Computed values

Calculations on KAgAlGaS₄ (space group I-4, #82) with LDA yield an average volume per atom of 22.4 Å^3/atom. With HSE06, we obtain for HfIn₂Sn (space group I-4m2, #119) an average volume per atom of 22.4 Å^3/atom. With r2SCAN, we obtain for NbWCN (space group Pm, #6) an average volume per atom of 10.7 Å^3/atom. Calculations on EuGe2-type BaSi₂ (uniaxial [0001] strain of +1.2%) with PBEsol yield an average volume per atom of 24.8 Å^3/atom. When unstrained BaSi2 (P-3m1) is measured, the volume is 25.20 Å³/atom (diffraction). With r2SCAN, we obtain for HfGeO₄ (space group P2₁2₁2, #18) an average volume per atom of 10.7 Å^3/atom. Experiment gives HfGeO4 (I41/a) a volume of 10.34 Å³/atom (diffraction). With SevenNet-0 (machine-learned potential), we obtain for PbO₂ (space group C2/m, #12) an average volume per atom of 15.6 Å^3/atom. Experimentally, PbO2 (P42/mnm) has a volume of 13.88 Å³/atom (diffraction). With LDA, we obtain for CdN6 (space group C2) (+2.4% uniaxial strain along [100]) an average volume per atom of 12.9 Å^3/atom. Calculations on rutile VO2 (space group P42/mnm) with HSEsol yield an average volume per atom of 9.5 Å^3/atom. When it is measured, the volume is 9.77 Å³/atom (diffraction). Calculations on LaIBr₂ (space group Cmc2₁, #36) (uniaxial [100] strain of -1%) with rVV10 yield an average volume per atom of 34.6 Å^3/atom. With r2SCAN, we obtain for AgZn3InS5 (space group P1) (at 3 GPa) an average volume per atom of 20.6 Å^3/atom. Calculations on Ca₂V₂O₇ (space group P-1, #2) (uniaxial [010] strain of -1.5%) with PBEsol yield an average volume per atom of 12.9 Å^3/atom. Calculations on MgCdPt₂In₂ (space group P-4m2, #115) (+2% biaxial strain parallel to (001)) with PBEsol yield an average volume per atom of 21.4 Å^3/atom. Calculations on Ga₂GeSe (space group I-42d, #122) (external pressure of 8 GPa) with HSE06 yield an average volume per atom of 21.6 Å^3/atom. With PBEsol, we obtain for Ba₂RuTlO₆ (space group Fm-3m, #225) (remark: not the ground state) an average volume per atom of 14.3 Å^3/atom. With r2SCAN+SOC, we obtain for Nb₉Fe₂Ru (space group C2/m, #12) an average volume per atom of 16.2 Å^3/atom. With PBEsol, we obtain for MoFe₂InN (space group P4/mmm, #123) an average volume per atom of 12.4 Å^3/atom. Calculations on CaPd₂SiAs (space group I4mm, #107) with TM yield an average volume per atom of 17.6 Å^3/atom. Calculations on Ta₂CoRu₅ (space group I4/mmm, #139) (external pressure of 1.5 GPa) with PBEsol yield an average volume per atom of 13.8 Å^3/atom. Calculations on GeSi₅ (space group Imm2, #44) with SCAN+rVV10 yield an average volume per atom of 20.3 Å^3/atom. Calculations on TiCu₃ (space group Pm-3m, #221) with PBEsol yield an average volume per atom of 12.8 Å^3/atom. With r2SCAN, we obtain for Ag2CdSnS4 (space group I-42m) an average volume per atom of 24.6 Å^3/atom. With vdW-DF-cx, we obtain for V₂W₃ (space group R-3m, #166) an average volume per atom of 14.8 Å^3/atom. With r2SCANh, we obtain for Pb₂CdSn₂S₅ (space group R-3m, #166) (-1.5% biaxial strain parallel to (0001)) an average volume per atom of 24.1 Å^3/atom. Calculations on Hf₂SnSSe₅ (space group Cm, #8) (uniaxial [010] strain of +3%) with vdW-DF2 yield an average volume per atom of 28.7 Å^3/atom. Calculations on beta-Si3N4 (space group P63/m) (-1.5% uniaxial strain along [11-20]) with PBEsol yield an average volume per atom of 10.4 Å^3/atom. Experimentally, unstrained Si3N4 (P63/m) has a volume of 10.40 Å³/atom (295 K, diffraction). Calculations on Sr3Al2As4 (space group C2/c) (-0.75% biaxial strain in the (100) plane) with r2SCAN yield an average volume per atom of 26.7 Å^3/atom. Calculations on AuGaO₂ (space group R-3m, #166) (external pressure of 20 GPa) with MACE-MPA-0 (machine-learned potential) yield an average volume per atom of 11.3 Å^3/atom. Calculations on TaNbAsSb (space group Pmm2, #25) with r2SCAN yield an average volume per atom of 19.4 Å^3/atom. With PBEsol, we obtain for ZrTa2CN2 (space group I4mm) an average volume per atom of 11.1 Å^3/atom. With PBEsol, we obtain for β-BaZrP₂O₈ an average volume per atom of 14.9 Å^3/atom. With AM05, we obtain for Mg₂CdHg₄S₇ (space group R3m, #160) an average volume per atom of 25.0 Å^3/atom. Calculations on Li₂HgCl₃I (space group P1, #1) with PBEsol yield an average volume per atom of 27.3 Å^3/atom.